PtBiSe [No. 198] | PBEsol | calculated band gap 0.0 eV; vs experimental value: PtBiSe (pyrite type): band gap = 0 eV (a metal, no gap)
PdAsSe [P213] | LDA | calculated band gap 0.0 eV
Al2PSb [P-4m2] | PBEsol | calculated band gap 0.5 eV
In3GaP4 [No. 215] | HSE06@PBE | calculated band gap 1.6 eV; vs experimental value: In0.75Ga0.25P (P63mc): band gap = 1.6 eV (nanostructure, 10 K, photoluminescence assigned to band-to-band emission)
cubic aluminum phosphide, under an applied pressure of 1.5 GPa | GW (G₀W₀@PBEsol) | calculated band gap 2.2 eV; vs experimental value: AlP (cubic, F-43m) at ambient pressure: band gap = 2.4 eV (298 K)
rock-salt hafnium nitride, under an applied pressure of 10 GPa | LDA | calculated band gap 0.0 eV; vs experimental value: HfN (Fm-3m) at ambient pressure: band gap = 0 eV (a metal, no gap)
antifluorite rubidium selenide [No. 225] | revPBE | calculated band gap 2.1 eV
halite (sodium chloride) | HSE06@PBE | calculated band gap 6.5 eV; vs experimental value: band gap = 8.44 eV (rock salt (B1))
Nb2CP MAX phase | PBEsol | calculated band gap 0.0 eV
zinc-blende gallium phosphide | LDA | calculated band gap 1.4 eV; vs experimental value: band gap = 2.26 eV (zinc blende, indirect)
Ca3NSb [No. 221], +3.6% strain applied along the [001] axis | HSE06 | calculated band gap 1.0 eV
cubic boron phosphide, +1% strain applied along the [111] axis | GW (G₀W₀@PBEsol) | calculated band gap 1.9 eV; vs experimental value: unstrained BP (F-43m): band gap = 2.1 eV